Calculations on an ultrathin sheet of W2SnS5Te (Cm, #8) (1L) with rVV10 yield a calculated lowest direct bandgap of 0.271 eV. Calculations on the point defect H_i⁰ in SrRuCoO6 (P312, #149) (calculated in a cell of 27 atoms) with HSE06 yield a calculated width of the largest electronic gap close to E_F of 0.984 eV, a calculated energy gap between occupied and unoccupied states of 0.984 eV, a total spin moment m_s of the cell of 4 μB and a maximum atom-resolved spin moment of 1.290 μB. With HSE06, we obtain for the point defect V_As⁰ (site 1 of 2) in In2Ga2PAs3 (C2, #5) (calculated in a cell of 32 atoms) a calculated width of the largest electronic gap close to E_F of 1.099 eV and a calculated energy gap between occupied and unoccupied states of 0.000 eV. Calculations on RbAlSbH (R3m, #160) with HSE06 yield a formation energy per atom of -0.4 eV/atom. With GAM, we obtain for the (110) surface of MgZrZn2 (Fm-3m) (16.1 Å film) a density of states within about 0.2 eV of the Fermi energy of 0.463 states/eV per atom. With SCAN+rVV10, we obtain for the point defect V_Si⁰ (site 1 of 10) in SnSi10C (Pm, #6) (calculated in a cell of 48 atoms) (remark: doubtful) a total spin moment m_s of the cell of 0.001 μB and a maximum atom-resolved spin moment of 0.000 μB. Calculations on the point defect V_Cu⁰ (site 2 of 2) in NbCu2 (P63/mmc, #194) (36-site supercell, μ_Cu at the Cu-rich limit) with r2SCAN+SOC (remark: doubtful: it includes the strain energy of another functional's geometry) yield an energy of formation of 1.8 eV. Calculations on the (10-11) face of ilmenite-type zinc metastannate (R-3, #148) (13.1 Å thick film) with r²SCAN yield a calculated energy band gap of 1.8 eV. Experiment gives bulk ZnSnO3 (R-3) a band gap of 3.7 eV (powder, optical absorption). With r²SCAN, we obtain for a thin (110)-oriented layer of Ti4FeNi (roughly 8 Å in thickness, outermost Fe sites occupied by Cu) a calculated energy band gap of 0.0 eV. With r²SCAN, we obtain for Mg2Cd3SSe4 (R3m, #160) a directionally averaged hole effective mass (harmonic mean) of 0.423 m_0. With HSE06, we obtain for the point defect Y_Zr (next to 4 Hf and 8 Zr) in MgHfZr6 (P4/mmm, #123) (1 in every 24 substituted) a density of states within about 0.4 eV of the Fermi energy of 0.941 states/eV per atom. With SevenNet-0 (machine-learned potential), we obtain for Mg6ZnInGa (P-62c, #190) a volume per atom of 21 Å³/atom. Calculations on CuAl2-type Ta2Ni with r²SCAN yield a density of states within about 0.4 eV of the Fermi energy of 0.851 states/eV per atom. Calculations on SrMg5Se5S (Cm, #8) with HSE06 yield an average distance between Se and its 6 nearest neighbours of 2.796 Å and an average distance between S and its 6 nearest neighbours of 2.733 Å. With HSE06, we obtain for the (101) surface of Ti3FeIr2 (P4/mmm) (11.2 Å film) an E_vac − E_F of 3.4 eV. With PET-OMat-S (machine-learned potential), we obtain for the point defect Gd_Nb in niobium monoxide (Pm-3m, #221) (1 in every 12 substituted) an energy of substitution of -0.3 eV.